## L10 PtPd [P4/mmm]
PBEsol+SOC results
calculated band-gap energy: 0.00 eV

## ScAgOSe [P4/nmm]
PBEsol results
me*: 0.22 m_e

## tetragonal CaKP [P4/nmm]
HSE06 results
calculated band-gap energy: 2.41 eV

## rhombohedral GeSi₇C₂ [R3m], at 2 GPa
SG4 results
density of states within about 0.2 eV of the Fermi energy: 0.149 states/eV per atom

## hexagonal Co₂Si [P-62m]
HSE06 results
mean atomic volume: 11.2 Å³/atom
lab value: Co2Si (Pnma): volume = 10.89 Å³/atom (diffraction)

## IrSbTe [P213]
SevenNet-0 (machine-learned potential) results
E_f: -0.43 eV atom⁻¹

## rhombohedral Al₄C₃, -1.5% uniaxial strain along [1-100]
SCAN results
calculated band-gap energy: 1.45 eV
lab value: unstrained Al4C3 (R-3m): band gap = 3.0 eV (approximate value)

## hexagonal ScHf₂N [P6₃/mmc]
TASK results
density of states within about 0.2 eV of the Fermi energy: 0.618 states/eV per atom

## YCuTe2 [P3m1]
HSE06 results
calculated smallest direct gap: 2.198 eV

## brookite TiO2 [Pbca], +2.25% shear strain between [100] and [001]
r2SCAN results
strain energy Es: 1.821 meV/atom
τ_shear: 2.458 GPa

## Ta2Si [P-3m1], -3% biaxial strain in the (10-10) plane, other dimensions held
LDA results
calculated band-gap energy: 0.00 eV
lab value: unstrained Ta2Si (I4/mcm): band gap = 0 eV (metallic, no gap)

## Ba4SeS2Te [Pmmm], +0.5% uniaxial strain along [001]
MACE-MPA-0 (machine-learned potential) results
strain energy Es: 0.152 meV/atom
uniaxial stress σ (positive in tension): 0.261 GPa

## Pb5S2Se2Te [R3m]
B3LYP+SOC results
calculated smallest direct gap: 0.489 eV

## triclinic Cu₂SrSiS₃Se [P1], -0.8% biaxial strain in the (001) plane
r²SCAN+D4 results
direction-averaged optical dielectric constant: 6.009
mean long-wavelength refractive index: 2.451

## hexagonal Al₃NiIr₂Ti₃ [P-62m]
r²SCAN+rVV10 results
calculated band-gap energy: 0.00 eV

## L12 Pt₃Co, -3% biaxial strain in the (001) plane
r2SCAN results
mean atomic volume: 14.1 Å³/atom
lab value: unstrained Pt3Co (Pm-3m): volume = 14.06 Å³/atom (diffraction)

## tetragonal ZnCN₂ [I-42d], -1.5% uniaxial strain along [110], other dimensions held
DD-r²SCANH results
calculated smallest direct gap: 6.561 eV

## Mg6TiO8 [Fm-3m]
r2SCAN results
mean atomic volume: 10.0 Å³/atom

## monoclinic Sr₂Sb₂O₂S₃ [C2/m]
PBEsol+D3 results
mean atomic volume: 20.9 Å³/atom

## tetragonal ZnCu₂Au [I-4m2]
PBEsol results
remark: doubtful: differences from other cells or methods may come from unequal k-meshes, smearings or other settings
lowest zone-center optical phonon frequency (negative if imaginary): 96.93 cm-1

## HfTi2S6 [P-31m], -0.5% biaxial strain in the (0001) plane
r²SCAN+D3(BJ) results
calculated band-gap energy: 0.46 eV

## Na5NCl2 [R-3m]
PBEsol results
bulk modulus: 24 GPa

## tetragonal Sn₂Ni [I4/mcm]
PET-OMat-S (machine-learned potential) results
Γ-point frequency of the computational cell's topmost phonon branch: 160.4 cm-1

## cubic HgRb₂Te [Fm-3m]
HSE06 results
calculated band-gap energy: 2.56 eV

## triclinic W₂PbSnS₈ [P1]
HSE06 results
remark: doubtful: it includes the strain energy of another functional's geometry
mixing enthalpy with respect to Cm SnWS₄ and Cm PbWS₄: 11.01 meV/atom

## trigonal RuSrTeO₆ [P312], at 20 GPa
optB88-vdW results
mean atomic volume: 12.2 Å³/atom

## rhombohedral Ba₂NF [R-3m], +0.8% biaxial strain in the (0001) plane
optB88-vdW results
strain energy Es: 0.762 meV/atom
mean biaxial stress (tension positive): 0.757 GPa

## rhombohedral Cu₃Ir₄ [R3], at 20 GPa
CHGNet 0.3.0 (machine-learned potential) results
mean atomic volume: 12.8 Å³/atom

## rhombohedral AuIr₃ [R-3m], +1% biaxial strain in the (0001) plane
PBEsol results
remark: without LO-TO splitting
highest optical phonon frequency at Γ: 205 cm-1

## tetragonal CuAgZn [I4mm]
HSE06 results
calculated band-gap energy: 0.00 eV

## trigonal Pt₂Hf₂Se₇Te [P3m1]
rVV10 results
remark: without LO-TO splitting
highest optical phonon frequency at Γ: 211 cm-1

## cubic CdZn₃Se₄ [P-43m]
PBEsol results
calculated band-gap energy: 0.97 eV
lab value: CdZn3Se4 (alloy, F-43m): band gap = 2.46 eV (film, 15 K, photoluminescence)